rigid-ion Morse (force field) gives Ba2ZrTiO6 [No. 38] (uniaxially strained by +1% along [100]) (remark: doubtful) an atomic volume of 13.9 Å^3/atom.

PBE+D3(BJ) gives AuCuBr2 [No. 115] (remark: doubtful: the gap is so narrow that the bands may be inverted) a hole effective mass (harmonic mean over directions) of 0.311 m_0.

r²SCAN gives SrInVO4 [No. 107] (pressure: 7.5 GPa) (remark: doubtful: the cells may be in different spin or electronic states, so their differences needn't come from the stated change) an a-axis lattice constant of 3.715 angstrom, a lattice parameter c of 12.35 angstrom, a theoretical density of 6.183 g/cm^3, a mean nearest-neighbour (NN) spacing of 2.029 angstrom, a shortest In–neighbor distance in the first coordination shell of 2.173 angstrom and a distance from In to its farthest first-shell neighbor of 2.656 angstrom.

SCAN gives zincblende boron monophosphide [No. 216] an atomic volume of 11.6 Å^3/atom. Experiment gives it a volume of 11.77 Å³/atom (diffraction).